DFT results

Crystal & Symmetry & System & Theory & Computed bandgap energy [eV] & experiment \\
\hline
AsSc2 & P-62m & (10-10) surface plane, 6.3 Å thick & r2SCAN+rVV10 & 0.00 & - \\
Lu2MoWN6 & R3 & - & hybrid DFT (HSE06) & 2.39 & - \\
Mg3Pd & - & slab model of the (11-20) surface, approx. thickness 12 Å, Cd instead of the outermost Mg & hybrid DFT (HSE06) & 0.00 & - \\
Ga2Te5 (digallium pentatelluride) & I4/m & (101) surface plane, 20.6 Å thick & hybrid DFT (HSE06) & 1.53 & Ga2Te5 (I4/m): smallest direct gap 1.36 eV (film, optical absorption corrected for scattering) \\
Sc5PtAu4 & P4/mmm & (110) surface, 9.4 Å film & hybrid DFT (HSE06) & 0.00 & - \\
CuIn4Pt2 & R-3m & (10-11) surface plane, 3.7 Å thick & HSEsol & 0.00 & - \\
Al2GaLaPd & Imm2 & (100) surface plane, 8.6 Å thick & HSE12s+SOC & 0.00 & - \\
MgTe2Zn & Pnma & - & hybrid DFT (HSE06) & 2.63 & - \\
Sr2Nb2O7 (strontium pyroniobate) & C2/m & (110) surface plane, 11.2 Å thick & DFT (r2SCAN) & 4.51 & bulk Sr2Nb2O7 (layered perovskite, Cmc21): band gap 3.9 eV \\
BaGa2Pd5 & Immm & (100) surface plane, 9.9 Å thick & hybrid DFT (HSE06) & 0.00 & - \\
Br3LiSn & Cmc21 & - & HSE12 & 3.82 & - \\
Tl4NiPtBr8 & I4/mmm & - & PBE0 & 2.93 & - \\